First-principles data

trirutile-type NiO6Sb2 / r2SCAN+U / largest atomic moment 1.71 μB / magnetisation 0.00 T / lead of parallel spins over the best other order -6 meV per magnetic atom [measured: ordered moment = 1.6 μB (for Ni, 1.5 K, neutron powder diffraction)]
NiS4Sc2 (space group Imma) / DFT (r2SCAN) / largest atomic moment 1.47 μB / magnetisation 0.00 T
FeLa2RhTe6 (space group P21/m) / r2SCAN+rVV10 (remark: the magnetic order is undecided) / largest atomic moment 3.19 μB / magnetisation 0.00 T / size of the spin polarisation at Fermi level 0.00 % / lead of parallel spins over the best other order -4 meV per magnetic atom
V3O4 (space group P2/c) / DFT (r2SCAN) / largest atomic moment 1.71 μB / magnetisation 0.00 T / lead of parallel spins over the best other order -152 meV per magnetic atom
ZrTiCr2Ge2 (space group Pmc21) / DFT (r2SCAN) / largest atomic moment 2.83 μB / magnetisation 0.04 T / size of the spin polarisation at Fermi level 1 %
double perovskite AgCs2F6K / DFT (r2SCAN) / largest atomic moment 0.96 μB / magnetisation 0.00 T / lead of parallel spins over the best other order -3 meV per magnetic atom
Mn3As (space group Cmcm) / r2SCAN+rVV10 / largest atomic moment 3.86 μB / magnetisation 0.00 T / size of the spin polarisation at Fermi level 0.00 %
CuFeMgO3 (space group P2/m) / r2SCAN+U / largest atomic moment 3.99 μB / magnetisation 0.00 T / lead of parallel spins over the best other order -6 meV per magnetic atom